CdGe3Zn2O6 [Cmm2, orthorhombic] by r²SCAN+rVV10 → mean atomic volume 14 Å³/atom
Os2Al3Ga [C2] by AM05 → mean atomic volume 14 Å³/atom
Y2RePt3Si4 [P-4m2, tetragonal] by r2SCAN → mean atomic volume 17 Å³/atom
KCdCrBr6 [P312], -0.5% biaxial strain in the (0001) plane by r2SCAN → mean atomic volume 33 Å³/atom
Ga8P4As3Sb [P3m1], -1% uniaxial strain along [11-20] by PBEsol → mean atomic volume 22 Å³/atom
HfCuPb [Pnma, orthorhombic] by r2SCAN → mean atomic volume 19 Å³/atom
CsIrS2 [P63/mmc, hexagonal] by LDA → mean atomic volume 21 Å³/atom
PtBiSn6 [R-3, rhombohedral] by vdW-DF3-opt2 → mean atomic volume 28 Å³/atom
TaZr4W5 [P4/mmm, tetragonal] by r2SCAN → mean atomic volume 18 Å³/atom
Ti2WGa2 [P4/mbm, tetragonal] by PET-OMat-S (machine-learned potential) → mean atomic volume 16 Å³/atom
ScP [P-6m2, hexagonal] by r2SCAN → mean atomic volume 20 Å³/atom; vs lab value: ScP (Fm-3m): volume 18.74 Å³/atom (diffraction)
Ga5AlB2N8 [P3m1] by PBEsol → mean atomic volume 10 Å³/atom